* Cd$_{3}$Mn$_{2}$Te$_{5}$ (No. 119): r2SCAN+rVV10 calculated energy band gap 1.8 eV
* potassium pentafluoroaluminate (No. 123): PBE mean atomic volume 17 A^3/atom; vs lab value: volume 16.45 Å³/atom (diffraction)
* EuSiF$_{6}$ (No. 148): PBE calculated minimum direct band gap 0.70 eV
* CdNiO$_{3}$ (No. 194): r2SCAN+U calculated minimum direct band gap 1.78 eV
* L21 LaCu$_{2}$In: PBE calculated density 7.69 g/cm³, ΔE vs. competing phases 45 meV atom⁻¹, cohesive energy 3.68 eV atom⁻¹, electronic DOS g(E$_{F}$) 0.40 per eV per atom
* Mn$_{3}$Co$_{6}$Ga$_{2}$Ge$_{6}$ (No. 166): r2SCAN net spin moment 0.0 μB per atom
* SmPt2In (No. 194): PBE formation energy -0.9 eV atom⁻¹
* MnFeO$_{2}$(OH)$_{2}$ (No. 4): r2SCAN net spin moment 0.0 μB per atom
* τ-manganese aluminum (No. 123): PBE largest atomic magnetic moment 2.33 μB, μ_0M_s 1.03 T, magnitude of the spin polarization at the Fermi level 36 %, E(lowest non-FM order) − E(FM) 2 meV per magnetic atom; vs lab value: MnAl (phase not stated): saturation magnetisation 0.73 T; MnAl (τ, P4/mmm): ordered moment 1.94 μB (for Mn)
* potassium hexafluorotechnetate(IV) (No. 164): PBE spontaneous magnetization μ_0M_s in GGA-PBE 0.00 T
* CaIr$_{2}$Ge$_{2}$ (No. 139): r2SCAN shear modulus μ 75 GPa, Young's modulus (Y) 189 GPa
* CaLaCoO$_{4}$ (No. 129), treated as non-magnetic: r2SCAN mean atomic volume 12 A^3/atom
* Ba$_{5}$O(O$_{2}$)$_{3}$(OH)$_{2}$ (No. 1): r2SCAN formation energy -2.1 eV atom⁻¹
* Ni9O8F2 (R-3m): r2SCAN+U mean atomic volume 10 A^3/atom
* CsRbSe (No. 129): r2SCAN+rVV10 net spin moment 0.0 μB per atom
* NaAlP2S6 (Fdd2): r2SCAN mean atomic volume 24 A^3/atom
* KLiNi$_{2}$O$_{4}$ (No. 14): r2SCAN+U calculated density 4.73 g/cm³, ΔE vs. competing phases 43 meV atom⁻¹
* CsZn4SbP2 (R-3m): r2SCAN mean atomic volume 24 A^3/atom
* BaCrCl$_{4}$ (No. 140): r2SCAN+U+rVV10 net spin moment 0.0 μB per atom
* ZnGa2SnAs4 (I-4): r2SCAN net spin moment 0.0 μB per atom
* MnReCl6 (P312): r2SCAN magnetic polarization (J = μ_0M) from r2SCAN 0.00 T
* FeOF (P1): r2SCAN+U formation energy -2.1 eV atom⁻¹
* FeSnS$_{3}$ (No. 9): r2SCAN formation energy -0.4 eV atom⁻¹
* K$_{2}$Na$_{2}$SiSe$_{4}$ (No. 37): r2SCAN+rVV10 net spin moment 0.0 μB per atom
* LaCrSe$_{3}$ (No. 62): r2SCAN calculated minimum direct band gap 0.14 eV
* Na$_{4}$Sr$_{2}$O(PO$_{4}$)$_{2}$ (No. 87): r2SCAN formation energy -2.6 eV atom⁻¹
* alpha-NaMnO2 (C2/m): r2SCAN+U+rVV10 largest atomic magnetic moment 3.32 μB, μ_0M_s 0.00 T, E(lowest non-FM order) − E(FM) -50 meV per magnetic atom; vs lab value: ordered moment 2.92 μB (for Mn, neutron powder diffraction)
* CuAuIn$_{2}$Se$_{4}$ (No. 111): HSE06 calculated energy band gap 1.4 eV
* Mn3FeO4 (P222): r2SCAN+U calculated density 4.56 g/cm³, ΔE vs. competing phases 34 meV atom⁻¹
* Li$_{3}$CuMg$_{2}$Se$_{4}$ (No. 121): HSE06 calculated energy band gap 2.9 eV
* LiGaSiO$_{4}$ (No. 24): r2SCAN net spin moment 0.0 μB per atom
* PbGeF8 (Cmmm): r2SCAN calculated energy band gap 2.8 eV